{"formula": "cubic TiBaO₃", "case": "biaxial ε∥ = +0.8%, (001) plane", "observed": "unstrained TiBaO3 (Pm-3m): band gap = 3.41 eV (thermal gap from high-temperature equilibrium conductivity (above 600 C), conductivity minimum vs PO2)", "xc": "GW (G0W0 from PBE)", "theoretical band gap [eV]": 3.0}
{"formula": "MoCrN₂", "sg": "No. 164", "xc": "PBE", "remark": "doubtful; without LO-TO splitting", "top optical phonon [cm-1]": 616}
{"formula": "Mg2AsI", "sg": "R3m", "case": "-3% biaxial strain in the (0001) plane", "xc": "PBE+D3(BJ)", "volume [Å³/atom]": 29}
{"formula": "BiSbTe₃", "case": "nanosheet, isotropic in-plane strain of +1.5%", "xc": "PBEsol", "mean electron mass [m_e]": 0.09}
{"formula": "In₂PI", "sg": "No. 187", "xc": "rSCAN", "theoretical smallest direct gap [eV]": 0.516}
{"formula": "Nb₂Ta₄N₃", "sg": "No. 8", "case": "biaxial ε∥ = +1%, (001) plane", "xc": "PBEsol", "density of states within about 0.2 eV of the Fermi level [states/eV per atom]": 0.371, "energy relative to the unstrained cell [meV/atom]": 3.440, "mean in-plane stress, positive in tension [GPa]": 4.523}
{"formula": "In₃Au", "sg": "No. 123", "xc": "PBE", "elastic constant C13 [GPa]": 31.52, "elastic constant C33 [GPa]": 45.29, "elastic constant C44 [GPa]": 5.96, "Drude plasma energy (mean over directions) [eV]": 8.064, "Drude plasma energy (in the basal plane) [eV]": 8.301, "Drude plasma energy (along c) [eV]": 7.569}
{"formula": "WSeTe", "sg": "No. 156", "xc": "rev-vdW-DF2", "density [g/cm³]": 9.399, "mean distance to the nearest neighbour [Å]": 2.623, "lattice constant a [Å]": 3.396, "lattice constant c [Å]": 6.907, "mean distance from the W site to its 6 nearest neighbours [Å]": 2.658}
{"formula": "Ti₄CN₃", "sg": "No. 12", "case": "ε_[100] = +0.8%, uniaxial", "xc": "PBEsol", "density of states within about 0.2 eV of the Fermi level [states/eV per atom]": 0.356, "energy relative to the unstrained cell [meV/atom]": 0.851, "uniaxial stress, positive in tension [GPa]": 3.714}
{"formula": "Pb2ZrSnO6", "sg": "Amm2", "xc": "MACE-MPA-0 (machine-learned potential)", "volume [Å³/atom]": 15}
{"formula": "HgCdTe₂", "sg": "No. 156", "xc": "PBEsol+D3", "lowest optical phonon at the zone centre (negative if imaginary) [cm⁻¹]": 14.10}
{"formula": "WTaSe₄", "sg": "No. 187", "case": "biaxial ε∥ = +1%, (0001) plane", "xc": "PBE+D3(BJ)", "strain normal to the (0001) plane [%]": -0.636}
{"formula": "wurtzite CdO", "xc": "PBEsol", "remark": "doubtful", "shear modulus (Hill average) [GPa]": 16.16, "Young's modulus (Hill average) [GPa]": 46.06, "elastic constant C11 [GPa]": 136.8, "elastic constant C12 [GPa]": 105.5, "elastic constant C13 [GPa]": 90.74, "elastic constant C33 [GPa]": 103.8}
{"formula": "CdCaO₂", "sg": "No. 123", "xc": "PBEsol", "density of states within about 0.2 eV of the Fermi level [states/eV per atom]": 0.101}
{"formula": "Al₂Se₃", "sg": "No. 164", "case": "ε_[1-100] = +1.6%, uniaxial", "xc": "PBE+D3(BJ)", "mean transverse strain [%]": -0.337}
{"formula": "NiAs-type CrTe", "sg": "P63/mmc", "observed": "saturation moment per atom = 1.2 μB", "xc": "optB88-vdW", "net moment [μB/atom]": 2.0}
{"formula": "Ni₂RuSi₆", "sg": "No. 164", "xc": "SevenNet-0 (machine-learned potential)", "shear modulus (Hill average) [GPa]": 12.26, "Young's modulus (Hill average) [GPa]": 35.81, "elastic constant C11 [GPa]": 163.5, "elastic constant C12 [GPa]": 141.1, "elastic constant C13 [GPa]": 142.8, "elastic constant C33 [GPa]": 202.4}
{"formula": "GaNi₄CuSe₈", "sg": "No. 216", "case": "+1.5% (110) biaxial strain, out-of-plane dimension fixed", "xc": "MACE-MPA-0 (machine-learned potential)", "energy relative to the unstrained cell [meV/atom]": 4.334, "mean in-plane stress, positive in tension [GPa]": 2.344}
{"formula": "AlBN₂", "sg": "No. 156", "case": "biaxial ε∥ = +4.5%, (0001) plane", "xc": "PBEsol", "energy relative to the unstrained cell [meV/atom]": 51.05, "mean in-plane stress, positive in tension [GPa]": 20.48}
{"formula": "BiTl₂SbS₄", "sg": "No. 12", "xc": "PET-OMat-S (machine-learned potential)", "volume [Å³/atom]": 27}
{"formula": "Fe2B", "sg": "I4/mcm", "observed": "ordered moment = 1.9 μB (tetragonal CuAl2-type, for Fe)", "xc": "PBEsol", "density of states within about 0.2 eV of the Fermi level [states/eV per atom]": 0.840, "spin polarisation near the Fermi level [%]": -11.56, "largest spin moment on one atom [μB]": 1.681}
{"formula": "Co₂Mo", "sg": "No. 227", "xc": "PBEsol", "lattice constant a [Å]": 6.546, "density [g/cm³]": 10.13, "mean distance to the nearest neighbour [Å]": 2.447, "shortest distance from Mo to its first shell of neighbours [Å]": 2.714, "longest distance from Mo to its first shell of neighbours [Å]": 2.834}
{"formula": "CoFeMn₂", "sg": "No. 71", "xc": "PBEsol", "longest distance from Fe to its first shell of neighbours [Å]": 2.400}
{"formula": "VNbTi₂O₈", "sg": "No. 35", "case": "pressurized to 6 GPa", "xc": "PBEsol", "lattice constant a [Å]": 6.472, "lattice constant b [Å]": 6.496, "lattice constant c [Å]": 5.883, "density [g/cm³]": 4.936, "mean distance to the nearest neighbour [Å]": 1.937, "shortest distance from Nb to its first shell of neighbours [Å]": 1.958}